r²SCAN run on DyBe13 (Fm-3c) finished: formation energy = -0.20 eV per atom
r²SCAN run on Hf4GeAs (P4/mcc, no. 124) finished: formation energy = -0.79 eV per atom
r2SCAN+U run on Li2AgVCl6 (R3) finished: formation energy = -1.53 eV per atom
r²SCAN run on La-Mg-Ga compound La2MgGa (P4/mmm, no. 123) finished: formation energy = -0.35 eV per atom
r2SCAN+rVV10 run on MnC12N4H8Se2Cl2 (P-1, no. 2) finished: formation energy = -0.06 eV per atom
r2SCAN+U run on Sr2MnFeO6 (Fm-3m) finished: formation energy = -2.37 eV per atom
r2SCAN+rVV10 run on Sr2La4Sb3O2 (I4/mmm, no. 139) finished: formation energy = -2.00 eV per atom
r2SCAN+rVV10 run on C8H5MnO3 (P21/c, no. 14) finished: formation energy = -0.33 eV per atom
r²SCAN run on zirconium rhodium aluminum germanide Zr3RhAl3Ge2 (P-62m, no. 189) finished: formation energy = -0.80 eV per atom
r2SCAN+rVV10 run on yttrium copper tin telluride YCuSnTe3 (Pnma, no. 62) finished: formation energy = -0.77 eV per atom
r²SCAN run on SmPO4 (P21/c) finished: formation energy = -3.27 eV per atom; vs experiment: formation enthalpy -1966 kJ/mol (monazite, powder, 298.15 K, high temperature drop solution calorimetry)
r²SCAN run on V-Mo-Pd compound V2MoPd (P4/nmm, no. 129) finished: formation energy = -0.18 eV per atom
r²SCAN run on MgHfAu4 (C2/m) finished: formation energy = -0.58 eV per atom
r²SCAN run on Li3PrAs2 (P-3m1) finished: formation energy = -1.15 eV per atom
r²SCAN run on Ti-Fe-Ir compound TiFe2Ir (F-43m, no. 216) finished: formation energy = -0.43 eV per atom
r²SCAN run on In-Ga compound In5Ga3 (Cmmm, no. 65) finished: formation energy = 0.07 eV per atom